Crystal  Space group  Method  Remark  Calculated E_gap [eV]  lab value
orthorhombic Ca₂₃MgTi₄O₃₂  No. 65  r²SCANh  -  4.89  -
PtSnSe  P213  DD-r²SCANH with spin-orbit coupling  -  0.74  -
orthorhombic Ti₃Ga₃Al₂  No. 47  r2SCAN meta-GGA  -  0.00  -
PrScO3  Pnma  r2SCAN meta-GGA  4f levels left out  4.88  band gap 4.74 eV
Ag24OS7F8  R3  HSE06 hybrid DFT  -  1.04  -
Pt3Cr(SO4)4  P-1  HSE06 hybrid DFT  -  3.82  -
orthorhombic NaGe₂N₃  No. 36  HSE06+D3  -  4.28  -
orthorhombic Sr(OH)₂ (strontium hydroxide)  No. 62  HSE06+D3  -  6.07  -
monoclinic RbNaPbO₃  No. 15  HSE06 hybrid DFT  -  2.66  -
InSb3Se6  P21/m  HSE06+D3  -  0.63  -
monoclinic LaBi₃S₆  No. 11  HSE06 hybrid DFT  -  2.01  -
tetragonal Mg₄Hg₃PbSi₈P₁₆  No. 82  r²SCANh  -  0.13  -
ZrSnSe4  P2/m  HSEsol  -  0.16  -
Ge2Te3  R-3  HSE06 hybrid DFT  -  1.76  -
tetragonal ordered Cd₀.₂₅Zn₀.₇₅Se  No. 121  HSE06 hybrid DFT  -  2.16  Cd0.25Zn0.75Se (alloy, F-43m): band gap 2.46 eV (film, 15 K, photoluminescence)
orthorhombic BaLaAuS₃  No. 62  r2SCAN meta-GGA  -  1.80  -
tetragonal LaIr₂B₂C  No. 139  r2SCAN meta-GGA  -  0.00  -
chalcopyrite lithium gallium telluride  -  HSE06 hybrid DFT  -  2.53  band gap 2.31 eV (chalcopyrite)
rhombohedral TlSmS₂  No. 166  r2SCAN meta-GGA  4f levels left out  1.93  -
NdSBr  P21/c  HSE06 hybrid DFT  4f levels left out  3.50  -
HfTi3O8  P-1  HSE06 hybrid DFT  -  4.01  -
rhombohedral MnCo₂Ga₄  No. 166  r2SCAN meta-GGA  -  0.00  -
tetragonal PrPaO₄  No. 141  HSE06 hybrid DFT  4f levels left out  4.38  -
orthorhombic Zn₃WN₄  No. 31  DD-RSH-CAM with spin-orbit coupling  -  4.25  band gap 4.0 eV (powder, diffuse reflectance)